Simulation summary

Crystal	Space group	System	Theory	Remark	Result	observed
NaBiHfTiO6	F-43m	-	PBEsol	-	lowest zone-center optical phonon frequency (negative if imaginary) -268.8 cm⁻¹	-
Na₃AgO	Pm3̄m	-1.6% biaxial strain in the (001) plane	MACE-MPA-0 (machine-learned potential)	-	mean atomic volume 20.4 Å3/atom	-
HfWTi₂O₈	Imm2	-2.4% uniaxial strain along [010]	PBEsol	-	largest local magnetic moment (spin contribution) 0.465 μ_B; energy difference ΔE with respect to the unstrained lattice 7.664 meV/atom; uniaxial tensile stress (negative in compression) -8.971 GPa	-
TiGeSiN₄	Pm	-	PBEsol	-	mean atomic volume 12.2 Å3/atom	-
willemite-II Si3N4	I-43d	-	r²SCAN	-	calculated smallest direct gap 4.830 eV	Si3N4 (Fd-3m): band gap 5.05 eV
Hf2TiVO8	Pm	+2.25% biaxial strain in the (010) plane	PBEsol	doubtful	energy difference ΔE with respect to the unstrained lattice 11.92 meV/atom	-
LiScBi₂O₇	C2	-	GW (G0W0@PBEsol)	-	calculated smallest direct gap 1.570 eV	-
Sc3InAl2N6	C2	-1% uniaxial strain along [001]	r²SCAN	-	distance from Al to its farthest first-shell neighbor 2.141 angstrom; mean transverse strain ε_trans 0.206 %	-
Tl₃AsSe₂S	Cm	+1.5% biaxial strain in the (001) plane	HSE06@PBE	-	calculated smallest direct gap 0.752 eV	-
Li₂TaNbO₆	R3	+1.6% biaxial strain in the (0001) plane, other dimensions held	PBEsol	-	average nearest-neighbor distance 1.941 angstrom; shortest Li nearest-neighbour distance 2.094 angstrom; distance from Li to its farthest first-shell neighbor 2.292 angstrom	-
CuPTe₂	R3m	at 4 GPa	CHGNet 0.3.0 (machine-learned potential)	-	mean atomic volume 22.1 Å3/atom	-
InGaAl₆N₈	C2/m	-	PBE	doubtful	directionally averaged hole effective mass (harmonic mean) 0.522 m₀	-
Mo2S3Se	P3m1	-	rSCAN	-	calculated smallest direct gap 1.408 eV	-
Ti₂SiGe	C2/m	+1% biaxial strain in the (001) plane	PBE	-	lowest zone-center optical phonon frequency (negative if imaginary) 28.73 cm⁻¹	-
Y₄Pd₄GaBi	P4/m	-	PBE	-	ΔH_f -0.86 eV per atom	-
InSb₃SeTe₅	Pm	-	vdW-DF-C09	-	mean atomic volume 31.1 Å3/atom	-
CoNiZnSn	P4mm	-	PBE	-	electronic DOS in a window of about ±0.2 eV centered on the Fermi energy 0.539 states/eV per atom; mean Fermi speed 4.408 10⁵ m/s; spin polarization P close to the Fermi level 5.64 %; largest local magnetic moment (spin contribution) 0.762 μ_B	-
TiNbRu₄Al₂	P4/mmm	-1% biaxial strain in the (001) plane	PET-OMAD-S (machine-learned potential)	-	energy difference ΔE with respect to the unstrained lattice 3.665 meV/atom; average of the two in-plane principal stresses (tension taken as positive) -4.267 GPa	-
TiTaNbN₃	P3m1	-	PET-OMat-S (machine-learned potential)	-	G_VRH 105.5 GPa; modulus of elasticity (Hill average) 281.4 GPa; stiffness matrix element C11 415.7 GPa; stiffness matrix element C12 170.0 GPa; stiffness matrix element C13 247.6 GPa; stiffness matrix element C33 381.5 GPa	-
TiV₂NbO₈	Cmmm	+2.4% biaxial strain in the (100) plane, other dimensions held	PBEsol	-	electronic DOS in a window of about ±0.4 eV centered on the Fermi energy 0.464 states/eV per atom; spin polarization P close to the Fermi level 92.64 %; largest local magnetic moment (spin contribution) 1.082 μ_B; energy difference ΔE with respect to the unstrained lattice 20.67 meV/atom; average of the two in-plane principal stresses (tension taken as positive) 12.55 GPa	-
HgCdSTe	R3m	-	SevenNet-0 (machine-learned potential)	-	mean atomic volume 31.4 Å3/atom	-
InAlO₃	Cm	-	PW91	-	electron effective mass 0.25 m₀	-
BiTeI	-	sheet, +1.5% biaxial strain in its plane	r²SCAN	-	calculated E_g 1.71 eV	-
B2 LuMg	Pm-3m	-	vdW-DF-cx	-	calculated E_g 0.00 eV	-